Formula & Space group & Theory & Cell volume per atom [Å³/atom] & observed \\
\hline
SnSbAs & P4/nmm & r2SCAN & 25.8 & - \\
ZnGaAlHfN4 & I-4 & HSE06 & 12.1 & - \\
OsB2 (osmium diboride) & P63/mmc & HSE06+D3 & 8.7 & OsB2 (Pmmn): volume = 9.18 Å³/atom (diffraction) \\
MoS2 (molybdenum(IV) sulfide) & P-6m2 & r²SCAN+rVV10 & 19.8 & MoS2 (R3m): volume = 17.68 Å³/atom (diffraction) \\
half-Heusler NbCoSb & F-43m & r2SCAN & 17.5 & - \\
FeCo3Ga4 & Im-3m & PBEsol & 11.4 & - \\
anatase HfO2 & I41/amd & HSE06 & 14.0 & HfO2 (P21/c): volume = 11.53 Å³/atom (diffraction) \\
SrClF5 & P-1 & PBE0 & 17.7 & - \\